{"formula": "tungsten disulphide", "case": "2D sheet", "xc": "revPBE", "E_vac − E_VBM [eV]": 5.5}
{"formula": "Sn2Ge3", "sg": "Cm, no. 8", "xc": "GFN1-xTB (tight binding)", "cell volume per atom [Å3/atom]": 27}
{"formula": "InAlSb2", "sg": "R3m, no. 160", "case": "uniaxial [0001] strain of -3%", "xc": "SevenNet-0+D3(BJ) (machine-learned potential)", "lowest zone-center optical phonon frequency (negative if imaginary) [cm⁻¹]": 45.58}
{"formula": "VNiF", "sg": "R3m, no. 160", "case": "-2.25% equibiaxial strain in (0001)", "xc": "DFT-PBE", "lattice strain Δd/d0 of the (0001) planes [%]": 1.271}
{"formula": "GaBAs2", "sg": "R3m, no. 160", "xc": "DFT-HSE06", "calculated band-gap energy [eV]": 0.9}
{"formula": "In2GaAlSb4", "sg": "R3m, no. 160", "xc": "DFT-PBEsol", "lowest zone-center optical phonon frequency (negative if imaginary) [cm⁻¹]": 29.89}
{"formula": "1T-zirconium diselenide", "xc": "HSEsol", "calculated band-gap energy [eV]": 0.9, "experiment": "band gap 1.2 eV (1T)"}
{"formula": "hcp nickel", "sg": "P6_3/mmc, no. 194", "xc": "DFT-r2SCAN", "density of states within about 0.2 eV of the Fermi energy [states/eV per atom]": 1.508, "mean Fermi speed [10⁵ m/s]": 2.573, "spin polarization P close to the Fermi level [%]": -81.25, "maximum atom-resolved spin moment [μB]": 0.746, "energy relative to the face-centred cubic (fcc) structure [meV per atom]": 43.01, "experiment": "Ni (Fm-3m): ordered moment 0.62 μB (for Ni, neutron scattering)"}
{"formula": "Nb2O5", "sg": "Pbam", "case": "-0.5% uniaxial strain along [010]", "xc": "DFT-PBEsol", "remark": "without LO-TO splitting", "top zone-centre optical mode [cm⁻¹]": 985, "experiment": "unstrained Nb2O5 (H, P2/m): highest zone-centre phonon 995 cm⁻¹ (298 K)"}
{"formula": "InGaP2", "sg": "P-4m2", "xc": "DFT (LDA)", "cell volume per atom [Å3/atom]": 22}
{"formula": "MgCuFeF6", "sg": "P321, no. 150", "xc": "DFT-r2SCAN", "maximum atom-resolved spin moment [μB]": 4.150}
{"formula": "hafnium lead carbide MAX phase", "xc": "DFT-PBE", "formation enthalpy [eV/atom]": -0.6}
{"formula": "SiPBr", "sg": "Ima2, no. 46", "xc": "DFT-HSE06", "calculated smallest valence-to-conduction band gap at the same k-point [eV]": 1.944}
{"formula": "TiTaSi", "sg": "Pnma, no. 62", "xc": "PW91", "remark": "doubtful: it includes the strain energy of another functional's geometry", "formation enthalpy [eV/atom]": -0.6}
{"formula": "ScInN2", "sg": "P-1, no. 2", "xc": "DFT-PBE", "average electron effective mass [m_e]": 0.16}
{"formula": "SrSnO2", "sg": "P4mm, no. 99", "xc": "optB88-vdW", "remark": "doubtful: the cell is unstable against strain in DFT", "bulk elastic modulus [GPa]": 41}
{"formula": "Fe2Ni", "sg": "C2/m, no. 12", "case": "-0.5% equibiaxial strain in (001)", "xc": "DFT-PBEsol", "longest Fe–X distance (X = first-shell neighbor) [angstrom]": 2.555, "lattice strain Δd/d0 of the (001) planes [%]": 0.544}
{"formula": "cubic hafnium(IV) nitride", "sg": "I-43d, no. 220", "xc": "RPBE", "direction-averaged hole mass mh (harmonic mean) [m_e]": 0.506}
{"formula": "Re2S3Se", "sg": "P3m1, no. 156", "xc": "rev-vdW-DF2", "total magnetic moment per atom [μB/atom]": 0.0}
{"formula": "α-ThSi2-type lanthanum disilicide", "xc": "DFT-PBE", "cell volume per atom [Å3/atom]": 22}
{"formula": "Ag3AsSe3", "sg": "R3c", "case": "+1.5% biaxial strain in the (0001) plane", "xc": "PET-OMAD-S (machine-learned potential)", "strain energy Es [meV per atom]": 1.693, "⟨σ∥⟩ (tension positive) [GPa]": 0.868}
{"formula": "In3GaTe2Se2", "sg": "F222, no. 22", "case": "+1.5% equibiaxial strain in (010)", "xc": "MACE-MPA-0 (machine-learned potential)", "strain energy Es [meV per atom]": 2.227, "⟨σ∥⟩ (tension positive) [GPa]": 0.756}
{"formula": "PbSnO2S", "sg": "P4/mmm", "xc": "DFT-PBE", "remark": "doubtful", "density of states within about 0.2 eV of the Fermi energy [states/eV per atom]": 0.083}
{"formula": "SnReS4", "sg": "P2/m, no. 10", "xc": "rev-vdW-DF2", "formation enthalpy [eV/atom]": -0.4}
{"formula": "Sr2HfZrO6", "sg": "P4/mmm, no. 123", "xc": "DFT (LDA)", "cell volume per atom [Å3/atom]": 14}
{"formula": "SiC7", "sg": "P-43m, no. 215", "case": "under biaxial strain of +2.4% in the (001) plane, other dimensions fixed", "xc": "DFT-PBEsol", "remark": "without LO-TO splitting", "top zone-centre optical mode [cm⁻¹]": 1173}
{"formula": "FeAlO3", "sg": "R32", "xc": "DFT-r2SCAN", "remark": "not the ground state", "maximum atom-resolved spin moment [μB]": 3.895}
{"formula": "CsSnI2Br", "sg": "P4/mmm", "case": "+2.4% biaxial strain in the (001) plane, other dimensions held", "xc": "DFT (LDA)", "remark": "without LO-TO splitting", "top zone-centre optical mode [cm⁻¹]": 53}
{"formula": "GeSb2SeTe3", "case": "2D sheet, uniaxial Δa/a0 = +0.5%, with a the shortest lattice vector", "xc": "DFT (LDA)", "strain energy Es [meV per atom]": 0.146, "2D uniaxial stress σ (positive in tension) [N/m]": 0.468}
{"formula": "GeHfCSn", "sg": "R3m, no. 160", "xc": "DFT (LDA)", "cell volume per atom [Å3/atom]": 20}
{"formula": "GeSi3", "sg": "P-4m2, no. 115", "case": "-3% equibiaxial strain in (001)", "xc": "DFT-PBEsol", "remark": "without LO-TO splitting", "top zone-centre optical mode [cm⁻¹]": 501, "experiment": "Si0.75Ge0.25 (diamond-type random alloy, Fd-3m): highest zone-centre phonon 502 cm⁻¹ (film, 300 K, Raman scattering)"}
{"formula": "TiVGe2Si2", "sg": "F222", "xc": "r2SCAN+rVV10", "density of states within about 0.2 eV of the Fermi energy [states/eV per atom]": 0.321}